Calculated properties

Measurements on Ni (Fm-3m) find a saturation moment per atom of 0.606 μB (extrapolated to 0 K). DFT (r2SCAN) predicts that γ-nickel has a magnetic moment per atom of 0.74 μ_B/atom. DFT (PBEsol) predicts that CoRh [No. 227] has a magnetic moment per atom of 1.12 μ_B/atom. LAK predicts that BiLa<sub>2</sub>O<sub>6</sub>Ti [No. 146] has a magnetic moment per atom of 0.10 μ_B/atom. WC predicts that Fe<sub>6</sub>NiPt [No. 123] (uniaxially strained by -1.5% along [100]) has a magnetic moment per atom of 2.09 μ_B/atom. DFT (PBE) gives C<sub>2</sub>Mo<sub>3</sub>Ni [No. 194] a magnetic moment per atom of 0.00 μ_B/atom. WC gives CoNiRu [No. 107] (remark: doubtful) a magnetic moment per atom of 0.38 μ_B/atom. SCAN gives CoPt<sub>2</sub>RuSi<sub>4</sub> [No. 6] (at 6 GPa) a magnetic moment per atom of 0.03 μ_B/atom. MS2 predicts that a sheet of HfVSe4 (+4% biaxial strain in its plane) has a magnetic moment per atom of 0.19 μ_B/atom. DFT (LDA) predicts that Fe<sub>6</sub>GaSn [No. 187] (AFM, alternating (0001) planes) has a magnetic moment per atom of 0.04 μ_B/atom. Experiment gives Pt3Fe (disordered fcc, Fm-3m) a saturation moment per atom of 1 μB (disordered by cold working, low temperature). DFT (PBE) predicts that L12 Pt3Fe [Pm-3m] (remark: not the ground state) has a magnetic moment per atom of 1.08 μ_B/atom. Measurements on unstrained Au4V (I4/m) find a saturation moment per atom of 0.2013 μB (pulsed-field magnetization). DFT (LDA) predicts that Au<sub>4</sub>V [No. 87] ((110) plane strained biaxially by +2.4%, remaining dimensions unchanged) has a magnetic moment per atom of 0.38 μ_B/atom. PBE+U predicts that Br<sub>2</sub>Gd<sub>2</sub>O<sub>7</sub>Re<sub>2</sub> [No. 12] has a magnetic moment per atom of 1.14 μ_B/atom. DFT (PBE) gives Ag<sub>2</sub>LuNiO<sub>4</sub> [No. 12] a magnetic moment per atom of 0.12 μ_B/atom. AM05 gives Cr<sub>2</sub>SbTe [No. 187] (+1.2% (0001) biaxial strain) a magnetic moment per atom of 1.47 μ_B/atom. PBE+U predicts that Gd<sub>12</sub>Mn<sub>6</sub>Sn [No. 204] has a magnetic moment per atom of 4.05 μ_B/atom. DFT (PBEsol) predicts that Co<sub>2</sub>Ru [No. 140] has a magnetic moment per atom of 1.02 μ_B/atom. DFT (PBEsol) predicts that LaNd [No. 166] (-1.5% (0001) biaxial strain) has a magnetic moment per atom of 2.01 μ_B/atom. Measurements on Co (Fm-3m) find a saturation moment per atom of 1.753 μB (fcc, 0 K). DFT (PBEsol) predicts that Co [Fm-3m] has a magnetic moment per atom of 1.58 μ_B/atom. DFT (PBE) predicts that Pb2ZrRuO6 [Pmm2] has a magnetic moment per atom of 0.20 μ_B/atom. In experiments on Fe1.5Co1.5Si (alloy, Fm-3m), the saturation moment per atom is 1.405 μB (1.8 K, SQUID magnetometry). BLYP predicts that Co<sub>3</sub>Fe<sub>3</sub>Si<sub>2</sub> [No. 160] has a magnetic moment per atom of 1.30 μ_B/atom. DFT (PBEsol) gives CoO<sub>2</sub>Zn [No. 156] (remark: not the ground state) a magnetic moment per atom of 0.75 μ_B/atom. DFT (PBE) gives Al<sub>10</sub>Fe<sub>2</sub>Lu [No. 63] a magnetic moment per atom of 0.00 μ_B/atom. DFT (PBE) predicts that B<sub>4</sub>FeNi<sub>3</sub> [No. 6] has a magnetic moment per atom of 0.09 μ_B/atom. DFT (r2SCAN) gives Ca2TiVO6 [P4/mmm] (remark: doubtful) a magnetic moment per atom of 0.10 μ_B/atom.